{"compound": "SrVF6", "space_group": "R-3m", "method": "r2SCAN", "remark": "doubtful", "electron effective mass [electron masses]": 7.88}
{"compound": "CaPdRhP2", "space_group": "I-4m2", "system": "on the lattice of CaPdNiP2", "method": "r2SCAN", "mean distance to the nearest neighbour [Å]": 2.421, "mean distance from the Rh site to its 4 nearest neighbours [Å]": 2.406}
{"compound": "Si5Se7", "space_group": "C2/m", "method": "r2SCAN", "remark": "doubtful: it relaxed to a cell whose proportions differ from the given one's by over 8%", "elastic Debye temperature [K]": 236.4}
{"compound": "CuSi2P3", "space_group": "Imm2", "method": "PBEsol", "remark": "without LO-TO splitting", "highest zone-center phonon [cm⁻¹]": 517}
{"compound": "Cd3HgZn2S6", "space_group": "P3m1", "method": "optB88-vdW", "volume [Å³ per atom]": 24}
{"compound": "AuGaTe2", "space_group": "I-42d", "method": "rev-vdW-DF2", "volume [Å³ per atom]": 30}
{"compound": "spinel CuGa2O4", "method": "PBEsol+SOC", "magnetic moment [μB per atom]": 0.1}
{"compound": "Mn2RhIn", "space_group": "F-43m", "method": "r2SCAN", "remark": "not the ground state", "calculated band gap [eV]": 0.0}
{"compound": "Ba3La4Se9", "space_group": "R3", "method": "PBEsol", "volume [Å³ per atom]": 35}
{"compound": "L11-ordered AuCu", "method": "SCAN+rVV10", "density of states within about 0.2 eV of the Fermi level [states/eV per atom]": 0.292, "mean Fermi velocity [10⁵ m/s]": 11.34}
{"compound": "Sr4SbPBr2", "space_group": "I-4m2", "method": "r²SCAN+SOC", "volume [Å³ per atom]": 34}
{"compound": "HgCd4STe4", "space_group": "R3m", "system": "-0.8% biaxial strain in the (0001) plane", "method": "MACE-MPA-0 (machine-learned potential)", "volume [Å³ per atom]": 34}
{"compound": "ZrTaW2Ge2", "space_group": "P4mm", "method": "r²SCAN-L", "volume [Å³ per atom]": 17}
{"compound": "Y3CuZrS7", "space_group": "P63mc", "method": "HSE06", "formation energy [eV per atom]": -1.9}
{"compound": "CsIO3", "space_group": "R3m", "method": "PET-OMAD-S (machine-learned potential)", "volume [Å³ per atom]": 20, "measured": "volume 20.37 Å³/atom (296 K, diffraction)"}
{"compound": "Pb2SnI6", "space_group": "C2/m", "method": "r²SCAN+rVV10", "hole mass (harmonic mean over directions) [m_e]": 1.402}
{"compound": "Si3Sn", "space_group": "Pm-3m", "method": "HSE06", "formation energy [eV per atom]": 0.8}
{"compound": "W3VCN", "space_group": "Imm2", "system": "-1.5% biaxial strain in the (010) plane", "method": "HSE12s", "calculated band gap [eV]": 0.0}
{"compound": "Ta3V2W", "space_group": "Cmmm", "method": "PBEsol", "volume [Å³ per atom]": 16}
{"compound": "Ba2AlO3Cl", "space_group": "P4/nmm", "method": "MACE-MPA-0 (machine-learned potential)", "shear modulus (Hill average) [GPa]": 33.67, "Young's modulus (Hill average) [GPa]": 83.70, "elastic constant C11 [GPa]": 111.6, "elastic constant C12 [GPa]": 76.02, "elastic constant C13 [GPa]": 30.64, "elastic constant C33 [GPa]": 53.26}
{"compound": "VWMo2Si8", "space_group": "P4/mmm", "method": "MS0", "calculated band gap [eV]": 0.0}
{"compound": "Ba2Rh2Si5Ge", "space_group": "Amm2", "method": "r2SCAN", "formation energy [eV per atom]": -0.6}
{"compound": "InAl2NP2", "space_group": "I-4m2", "system": "+2.25% shear strain between [100] and [001]", "method": "r2SCAN", "lowest optical phonon at the zone centre (negative if imaginary) [cm⁻¹]": 87.69, "mean lattice thermal conductivity at 300 K [W/(m K)]": 16.39, "lattice thermal conductivity across the c axis at 300 K [W/(m K)]": 20.30, "mean lattice thermal conductivity at 300 K with a single isotope of each element [W/(m K)]": 16.42}
{"compound": "TiNbC2", "space_group": "R3m", "method": "r2SCAN", "lowest optical phonon at the zone centre (negative if imaginary) [cm⁻¹]": 186.7}